crystal & symmetry & system & method & remark & mean atomic volume [Å³/atom] & measured \\
\hline
rock-salt calcia & #225 & (111) biaxial strain, ε = +0.8% & SevenNet-l3i5 (machine-learned potential) & - & 14 & unstrained CaO (Fm-3m): volume 13.95 Å³/atom (298 K, diffraction) \\
K$_2$Ag$_2$ThS$_4$ & #12 & -1.6% uniaxial deformation along [100] & hybrid DFT (HSE06) & - & 25 & - \\
CaCoMnGe2 & I-4m2 & - & DFT (r2SCAN) & doubtful & 17 & - \\
BaPt$_3$Ga$_4$ & #123 & - & DFT-LDA & - & 19 & - \\
CsCaLaCl$_6$ & #149 & - & PET-MAD-S 1.6 (machine-learned potential) & - & 38 & - \\
Al5N2P3 & R3m & - & HSEsol & - & 16 & - \\
InAl$_3$P$_3$Sb & #25 & (001) biaxial strain, ε = +1.5% & PET-OMAD-S (machine-learned potential) & - & 24 & - \\
TaV$_2$S$_5$Se & #156 & - & rVV10 & - & 19 & - \\
Ti$_2$Se & #129 & - & revTPSS & - & 18 & Ti2Se (Pnnm): volume 16.46 Å³/atom (diffraction) \\
HfTaGaC & #164 & (11$\bar{2}$0) biaxial strain, ε = +1% & DFT (PBEsol) & - & 15 & - \\
Ge$_2$TeSe$_4$S$_2$ & #5 & -1% uniaxial deformation along [010] & rVV10 & - & 25 & - \\
KNa4CuO2Se & P4/mmm & -3% uniaxial strain along [001] & DFT (r2SCAN) & - & 20 & - \\
InPS & #11 & - & DFT (r2SCAN) & - & 21 & - \\
ZrAu$_2$Al & #225 & - & EAM (force field) & - & 19 & - \\
RbCl$_2$ & #139 & - & r2SCAN+D3(BJ)-ATM+SOC & - & 34 & - \\
Si$_5$C & #44 & at a pressure of 1.5 GPa & GFN1-xTB (tight binding) & - & 18 & - \\
B$_4$N$_2$AsP & #6 & - & GFN1-xTB (tight binding) & - & 9 & - \\
VWTiRu & #216 & - & OFR2 & - & 14 & - \\
ScIr2AgB2 & Cmmm & - & DFT (r2SCAN) & - & 14 & - \\
Y4S4TeSe & C2/m & - & DFT (r2SCAN) & - & 29 & - \\
TaRh & #11 & - & DFT (r2SCAN) & - & 16 & - \\
Ba$_3$Mg$_2$As$_4$ & #12 & at a pressure of 3 GPa & PET-OMAD-S+D3(BJ) (machine-learned potential) & - & 26 & - \\
RaAu$_2$F$_6$ & #71 & - & PET-MAD-S 1.6 (machine-learned potential) & - & 18 & - \\
Sr$_4$ZnAu & #123 & - & PET-OMat-S (machine-learned potential) & - & 40 & - \\